O3 Rb2 Zr1 [P63/mcm] by DFT (r2SCAN) -> calculated smallest direct gap 4.40 eV
CsCl-type CsBr [Pm-3m] by r2SCAN+rVV10 -> theoretical density 4.57 g cm⁻³, cohesive energy of the solid 3.19 eV/atom; vs expt.: density 4.44 g/cm³ (CsCl type, 293 K), cohesive energy 143.4 kcal/mol (298 K)
Cu2 Rb1 Si1 [P63/mmc] by r2SCAN+rVV10 -> mean atomic volume 22.5 Å^3/atom
Ba1 Ni2 Zn1 (0001) surface [R-3m] by PET-MAD (on structures that it relaxed, not DFT) -> MLIP activation barrier Ea for NH3 dissociation from the gas phase at MLIP-optimized geometries 0.00 eV, MLIP activation barrier Ea for dissociation of adsorbed NH3 at MLIP-optimized geometries 0.64 eV
Be2 O3 Zn1 [Cc] by DFT (r2SCAN) -> formation energy per atom -2.46 eV/atom
strained Si (ε = +0.44%) doped to N_B = 1 × 10¹³ cm⁻³ by VASP (PBEsol) -> binding energy 34.5 meV, r_rms 3.03 nm, freeze-out temperature 41.5 K
delafossite LaCuO2 (01-12) surface by the study of adsorption in HSE06 (starting from r2SCAN's structures) -> HSE06 adsorption energy of CO -0.20 eV
O4 Pr4 Se3 [Amm2] by hybrid DFT (HSE06) -> theoretical density 6.35 g cm⁻³, energy relative to competing phases -21 meV atom⁻¹; vs expt.: O4 Pr4 Se3 (phase not stated): density 6.42 g/cm³ (directly measured density)
Pd(100)|MgO|NiO|MgO at −0.7% strain by PBE+U -> work function W 3.50 eV, energy of ordering 108 meV, thickness-integrated film stress -26.6 N/m, interfacial work of separation 0.684 J/m2
KAg3S2 [R-3m] by DFT (r2SCAN) -> magnetic moment 0.00 μ_B/atom
La1 Rh1 Si1 (110) surface [P213] by DFT (r2SCAN) -> work function 2.64 eV
Na1 Ni3 O6 [C2/m] by DFT (r2SCAN) (remark: the magnetic order is undecided) -> magnetic moment 0.00 μ_B/atom
40% ZnTe-alloyed CdTe:Li (N_Li = 10^18 cm⁻³, T_growth = 1000 °C, anion share = 1) by our DFT code (r2SCAN) -> log10 of the hole concentration in cm⁻³ 19.28, log₁₀ of the solute saturation concentration in cm⁻³ 21.09, chemical potential excess over saturation -0.975 eV
Ba2 Pd1 (211) surface [Fm-3m] by r2SCAN+rVV10 -> work function 2.35 eV
Al8 As9 Zn1 [Imm2] by DFT (r2SCAN) -> formation energy per atom -0.55 eV/atom
orthorhombic GeS (100) surface by HSE06, with the vacuum from r2SCAN+rVV10 -> HSE06 ionization potential 5.12 eV, HSE06 electron affinity 3.51 eV; vs expt.: GeS (Pnma): electron affinity 4.11 eV (photoemission ionisation energy minus band gap); GeS (orthorhombic (GeS-type, Pnma)): ionisation energy 5.7 eV (photoemission)